Within MACE-MPA-0 (machine-learned potential), RuZrBa2O6 (P4/mmm) is found to have a bulk modulus of 158 GPa. Within SevenNet-l3i5+D3(BJ) (machine-learned potential), rhombohedral Sb2Se3 (R-3m) is found to have a bulk modulus of 48 GPa. When Sb2Se3 (Pnma) is measured, the bulk modulus is 30 GPa (powder, pressure-volume equation of state).